CHGNet 0.3.0 (machine-learned potential) run on Co2Al13Cd [Amm2] (remark: doubtful: it relaxed to a cell whose proportions differ from the given one's by over 8%) finished: volume = 17.0 Å³ per atom
HSE06@PBE run on TaNbO₅ [Pm] finished: computed band gap = 3.60 eV
DFT (PBE) run on ScInN2 [P4/mmm], at 4.5 GPa finished: volume = 12.0 Å³ per atom
DFT (PBEsol) run on CuMnO₂ [P-1] (remark: doubtful) finished: hole mass (harmonic mean over directions) = 2.348 m_e
DFT-LDA run on PdCo₅ [P-6m2], (11-20) in-plane biaxial strain of +1.2% finished: computed band gap = 0.00 eV
HSEsol run on Sc₂InN₃ [P-3m1] finished: computed smallest direct gap = 3.292 eV
DFT (r2SCAN) run on TaVN2 [P4/mmm] (remark: doubtful) finished: volume = 10.1 Å³ per atom
DFT (PBEsol) run on wurtzite InN [P63mc], +0.5% biaxial strain in the (11-20) plane finished: energy relative to the unstrained cell = 0.455 meV/atom, mean in-plane stress, positive in tension = 1.075 GPa
DFT (PBEsol) run on ordered Zr₀.₅Ti₀.₅Ge [Pmma], (001) in-plane biaxial strain of +1% finished: computed band gap = 0.00 eV
DFT-LDA run on GeSSe, ultrathin sheet (remark: doubtful) finished: work function = 5.95 eV
rev-vdW-DF2 run on ordered WSe₁.₅Te₀.₅ [P3m1] finished: volume = 21.7 Å³ per atom
vdW-DF-C09 run on SrZrO2 [R3m] finished: volume = 18.6 Å³ per atom
rev-vdW-DF2 run on Ca₂GaPb [Amm2] finished: volume = 29.4 Å³ per atom
hybrid DFT (HSE06) run on KLaHf₂O₆ [Amm2], at 8 GPa, starting from the Cm structure finished: computed smallest direct gap = 5.268 eV
DFT-LDA run on ordered In₀.₇₅Al₀.₂₅P₀.₂₅As₀.₇₅ [R3m], (0001) in-plane biaxial strain of +1.5% (remark: doubtful: the gap is so narrow that the bands may be inverted) finished: electron effective mass = 0.02 electron masses
DFT (PBE) run on ScZnTlC2 [P-4m2] finished: volume = 17.4 Å³ per atom
DFT (PBE) run on Ti2CSn MAX phase [P63/mmc], +0.75% shear strain between [11-20] and [1-100] finished: computed band gap = 0.00 eV
DFT (r2SCAN) run on Pb2ZrSnO6 [P4/mmm], at 16 GPa finished: volume = 13.0 Å³ per atom
DFT (PBEsol) run on BiSi₃ [Im-3m], (001) in-plane biaxial strain of +1% finished: density of states within about 0.2 eV of the Fermi level = 0.549 states/eV per atom, energy relative to the unstrained cell = 2.463 meV/atom, mean in-plane stress, positive in tension = 2.028 GPa
DFT (PBE) run on CuMnSe₂ [P3m1] finished: density = 5.070 g/cm³, mean distance to the nearest neighbour = 2.425 Å, lattice constant a = 3.973 Å, lattice constant c = 6.625 Å, mean distance from the Mn site to its 4 nearest neighbours = 2.484 Å
GFN1-xTB (tight binding) run on W3MoSSe7 [P3m1], +2% biaxial strain in the (0001) plane finished: electron effective mass = 0.62 electron masses
PBE+U run on ordered K₀.₅Na₃.₅MnO₃ [C2/m] finished: magnetic moment = 0.00 μB per atom
SevenNet-l3i5 (machine-learned potential) run on ordered In₀.₂₅Ga₀.₂₅Al₀.₅As₀.₅Sb₀.₅ [Pm], (001) in-plane biaxial strain of +1.2% finished: volume = 28.8 Å³ per atom
SevenNet-0 (machine-learned potential) run on TiSnSi₂O₈ [Pmmn] finished: highest zone-centre vibration of the computed cell = 830.8 cm⁻¹, energy relative to the Immm order = 13.64 meV/atom
DFT (PBE) run on LiAg₃O₂ [Ibam], (001) in-plane biaxial strain of +1% finished: longest distance from O to its first shell of neighbours = 2.159 Å, strain normal to the (001) plane = -0.644 %
DFT (PBE) run on LaLuAl₂O₆ [R32], uniaxial strain ∥ [0001]: +2%, transverse dimensions constant finished: computed smallest direct gap = 5.106 eV
DFT (PBE) run on BaCoSO [Cmcm], (100) plane strained biaxially by +2%, remaining dimensions unchanged finished: computed band gap = 0.00 eV; vs lab value: unstrained BaCoSO (Cmcm): band gap 1.3 eV (single crystal, 295 K, optical conductivity from reflectance)
PBE+D3(BJ) run on rhombohedral Sb₂Se₃ finished: formation energy = -0.27 eV per atom; vs lab value: Sb2Se3 (Pnma): formation enthalpy -128 kJ/mol (at 298.15 K, by direct synthesis calorimetry)
DFT (PBEsol) run on LiFeF4 [Cmmm] (remark: not the ground state) finished: largest spin moment on one atom = 4.046 μB
PET-OMAD-S (machine-learned potential) run on BaBiO2Br [I4mm] finished: volume = 22.0 Å³ per atom
PBE+D3(BJ) run on FeNbS4 [P-6m2] finished: formation energy = -0.77 eV per atom
WC run on PbMgSeTe [P3m1], under 1.5 GPa pressure finished: hole mass (harmonic mean over directions) = 0.420 m_e